DFT results

crystal & experiment & functional & remark & formation energy [eV/atom] \\
\hline
α-Si3N4 & formation enthalpy = -828.7 kJ/mol, or -1.227 eV/atom (powder, 298.15 K, fluorine combustion calorimetry) & AM05 & doubtful: it includes the strain energy of another functional's geometry & -1.26 \\